Simulation summary

r²SCAN+D3(BJ)+SOC predicts that Sb substituting for Bi (8-fold site) in CuHf2Bi3 (P-4m2) (1 in 12) has an energy of substitution of -0.76 eV. HSE03 gives Cr substituting for W in MnWN2 (P63/mmc) (1 in 8) (remark: doubtful: the result may owe much to the strain of another method's geometry) a total magnetic moment per cell of 39.24 Bohr magnetons. DFT-r2SCAN predicts that the (110) surface plane of cubic MnRuCoSi (F-43m, cubic) (8.1 Å thick film) has a WF of 4.58 eV. WC gives the (100) surface of BaPtPdIn2 (P4/nmm) (4.7 Å film) (remark: doubtful) a density of states within about 0.2 eV of the Fermi energy of 0.458 states/eV per atom. r²SCAN+SOC predicts that the (10-11) surface plane of rhombohedral Y2Pt6P (R-3m, rhombohedral) (14.0 Å thick film) has a WF of 4.16 eV. DFT-r2SCAN gives Al substituting for Hg (site 1 of 2) in AgHg2InS4 (Cm) (1 in 8) a lattice parameter a of 15.29 angstrom, a cell parameter along the b axis of 4.128 angstrom, a c lattice constant of 7.190 angstrom, an average distance from the impurity site to the 4 nearest atoms of 2.300 angstrom and a change in cell volume per atom of -0.792 %. DFT (LDA) gives a freestanding sheet of 1T-PdSe2 (P-3m1, trigonal) (2-layer stack) (remark: doubtful) a WF of 5.22 eV. As measured, PdSe2 (puckered pentagonal layered, Pbca) has a work function of 4.88 eV (film, 20 layers, Kelvin probe force microscopy). DFT (LDA) predicts that trigonal BaMnP2S8 (P-3, trigonal) has a magnetization M of 0.25 μB/atom. DFT-r2SCAN gives the (001) surface plane of monoclinic Ba2TaN3 (C2/c, monoclinic) (19.7 Å thick film) an ionisation energy of 3.63 eV. DFT (LDA) predicts that the (11-20) surface plane of rhombohedral Co4Pd2Ni (R3m, rhombohedral) (6.4 Å thick film) has a magnetization M of 1.20 μB/atom. rev-vdW-DF2 gives a sheet of LiCdI3 (C2/m) (2 layers) an electron affinity of 3.91 eV. vdW-DF3-opt1 gives the (010) surface of Rh2AgZn3 (Cmmm) (6.3 Å film) (remark: doubtful: it includes the strain energy of another functional's geometry) a surface energy γ of 1.81 J m-2. DFT-r2SCAN gives the (100) surface plane of tetragonal TaRuRhGe (I-4m2, tetragonal) (8.0 Å thick film) a surface energy γ of 2.47 J m-2. DFT-HSE06 gives the (100) surface plane of orthorhombic Ti2VSi2Ge (Cmmm, orthorhombic) (10.6 Å thick film) a WF of 4.09 eV. PET-OMat-S (machine-learned potential) predicts that tetragonal Pd4Au3Al (I4/mmm, tetragonal) has a GH of 37.15 GPa, a polycrystalline Young's modulus (Hill) of 103.0 GPa, an elastic constant C11 of 189.4 GPa, an elastic constant C12 of 110.5 GPa, an elastic constant C13 of 145.1 GPa and an elastic constant C33 of 178.9 GPa. DFT-PBEsol gives Ti3TlC (Pm-3m) a bulk modulus B of 160 GPa.